1. xenon difluoride (XeF2) in I4/mmm, ε_[001] = +0.75%, uniaxial: HSE06+BSE binding energy of the lowest direct exciton 3.508 eV, energy of the lowest bright exciton 2.736 eV
2. BaCaCo2O8 in C2: DFT-r2SCAN formation energy -1.61 eV per atom
3. SrVSb2 in R-3m, in the SrZrSb2 lattice: DFT-r2SCAN mean distance to the nearest neighbour 3.010 Å, mean distance from the V site to its 6 nearest neighbours 2.870 Å
4. tantalum dioxide (TaO2) in I41/a: DFT-r2SCAN volume 11.7 Å³ per atom [experiment: volume = 11.31 Å³/atom (diffraction)]
5. ZrMn6GaSi5 in P-6m2: SevenNet-0 (machine-learned potential) lowest optical phonon at the zone centre (negative if imaginary) -49.61 cm⁻¹
6. ZrGeO4 in R-3m, on the lattice of ZrHfO4: PBE0@PBE theoretical band gap 2.98 eV
7. GeSb4Se7 in P-3m1: BEEF-vdW theoretical smallest direct gap 0.486 eV
8. VFe5S8 in Pm, (001) plane strained biaxially by -2.4%: DFT-r2SCAN lattice constant a 8.505 Å, lattice constant b 3.141 Å, lattice constant c 8.856 Å, density 4.608 g/cm³, mean distance to the nearest neighbour 2.190 Å, shortest distance from S to its first shell of neighbours 2.122 Å
9. MnNi3Al2 in P4/mmm: SCAN net magnetic moment 0.77 μB per atom
10. LiMgCu12Al2 in Imm2, -0.8% biaxial strain in the (010) plane: DFT-r2SCAN volume 12.0 Å³ per atom
11. CdZnSiO4 in P2/m: DFT (LDA) theoretical smallest direct gap 1.444 eV
12. InAl3BAs5 in Cm: DFT-PBEsol formation energy -0.20 eV per atom
13. CdSiCl6 in R-3: DD-r²SCANH theoretical band gap 4.68 eV
14. Rb2KAg3Sb2 in R-3m, (10-10) plane strained biaxially by -2%: DFT-PBEsol (remark: doubtful) mean electron effective mass 0.32 electron masses
15. K4CdAsP in R3m: PET-OMat-S (machine-learned potential) (remark: without LO-TO splitting) highest zone-center phonon frequency 315 cm⁻¹
16. sodium oxide (Na2O) in P42/mnm: DFT-HSE06 theoretical smallest direct gap 2.426 eV
17. LaInTeSe in R3m: DFT-HSE06 theoretical band gap 0.86 eV
18. Cu3O2 in R-3m: DFT-HSE06 net magnetic moment 0.20 μB per atom
19. BeCd3TeS3 in Amm2: DFT-r2SCAN (remark: doubtful: two programs disagree under PBEsol) volume 24.6 Å³ per atom
20. Ti4WMn5 in P4/mmm: PET-OMat-S (machine-learned potential) shear modulus (Hill average) 71.96 GPa, Young's modulus (Hill average) 190.4 GPa, elastic constant C11 332.1 GPa, elastic constant C12 111.9 GPa, elastic constant C13 103.4 GPa, elastic constant C33 313.4 GPa
21. C8H9NSe in P-1, +1.5% biaxial strain in the (001) plane: rVV10 energy relative to the unstrained cell 0.087 meV/atom, mean in-plane stress, positive in tension 0.105 GPa
22. BaSr2Hg4 in Immm: HISS density of states within about 0.2 eV of the Fermi level 0.690 states/eV per atom
23. ScPd2Co in P4/mmm: DFT-PBEsol volume 14.4 Å³ per atom
24. TiSiGe in Fdd2, ε_[100] = +3%, uniaxial: DFT (LDA) (remark: doubtful) energy relative to the unstrained cell 9.273 meV/atom
25. Y4N2STeSe in P-1, P-1 configuration, 80% heteroatomic pairs: SevenNet-l3i5+D3(BJ) (machine-learned potential) formation energy -1.88 eV per atom
26. silicon carbide (SiC) in P21/m, P = 2.5 GPa: DFT (LDA) theoretical band gap 0.00 eV [experiment: SiC (4H, P63mc) at ambient pressure: band gap = 3.2 eV (scanning tunnelling spectroscopy)]
27. Ta4VPd in Amm2, ε_[100] = +3%, uniaxial: DFT-PBEsol volume 16.4 Å³ per atom
28. InV4Cu3O12 in Im-3: DFT-PBEsol formation energy -1.77 eV per atom
29. Mn2MoS2Se4 in P3m1: DFT (LDA) theoretical band gap 0.00 eV
30. Sc2ZrNiCu2Al3 in Amm2: DFT-r2SCAN formation energy -0.56 eV per atom
31. HRhS2 in Pmn21: revPBE0 onset of strong absorption (10 per μm) 2.525 eV, reflectance at 589 nm 32.27 %, refractive index at 589 nm 3.630, extinction coefficient at 589 nm 0.000, refractive index at 193 nm 1.852, extinction coefficient at 193 nm 1.523
32. Ca6In2O in Fm-3m, -1% biaxial strain in the (110) plane: SevenNet-0 (machine-learned potential) volume 28.2 Å³ per atom